First-principles data

formula  symmetry  theory  result  lab value
AgBaTeF  P4/nmm  r²SCAN+rVV10  computed EP at the smallest direct gap 3.17 eV  -
InOI  Pmmn  r2SCAN meta-GGA  maximum eigenvalue of the hole effective-mass tensor 42.53 mₑ; VB1–VB2 splitting at the VBM 0.19 eV; smallest splitting between the lowest and next conduction bands near the conduction band minimum 2.10 eV; smallest energy separation to the next band among states near the valence band maximum 0.00 eV; energy separation between the CBM and the opposite-spin conduction band edge 0.00 eV; energy separation between the VBM and the opposite-spin valence band edge 0.00 eV  -
SnMoO4  P213  HSE06 hybrid DFT  computed lowest direct bandgap 3.84 eV; computed Eg (with SOC) 3.79 eV  -
ThZrSb2Te2  Imm2  r²SCAN+D4  computed VBM–CBM gap 0.00 eV  -
UB6  Pm-3m  r2SCAN meta-GGA  average volume per atom 9.8 Å³ per atom  -
AuScTe  R-3m  r2SCAN meta-GGA  calculated density 7.23 g cm⁻³; formation energy with respect to competing phases 231 meV/atom; crystal binding energy relative to isolated atoms 4.12 eV atom⁻¹; N(EF) 0.31 per eV per atom  -
Ga2Te11(NH2)2  P1  HSE06+D3  computed lowest direct bandgap 1.34 eV; calculated density 5.81 g cm⁻³; formation energy with respect to competing phases 26 meV/atom  -
LiZnSb (lithium zinc antimonide)  F-43m  HSE06, on the structure from r²SCAN+rVV10  optical dielectric constant ε∞ calculated with HSE06 11.57  -
Sr2CuSe  P3m1  r2SCAN meta-GGA  magnetic moment per atom 0.00 μB/atom  -
κ-gallium sesquioxide  -  r²SCAN, of the electrons alone, at long wavelengths  refractive index n 1.972; Δn 0.026  Ga2O3 (Pna21): refractive index 1.94 (film, 185 nm, at 633 nm, spectroscopic ellipsometry)
Zr2OsPtSb2  P-4m2  r²SCAN+rVV10  magnetic moment per atom 0.00 μB/atom  -
Li2Au3Sn  P-3m1  r2SCAN meta-GGA  phonon-limited resistivity at 300 K along the most conductive direction (r2SCAN) 16.91 μΩ·cm; resistivity anisotropy ρ_max/ρ_min (r2SCAN) 1.05; Ziman resistivity ρe-ph at T = 77 K (r²SCAN) 3.97 μΩ·cm; r2SCAN phonon-limited TCR at 300 K 0.343 % per K; Drude relaxation time at 300 K (r2SCAN) 6.0 fs; ħω_p (r²SCAN) 6.82 eV  -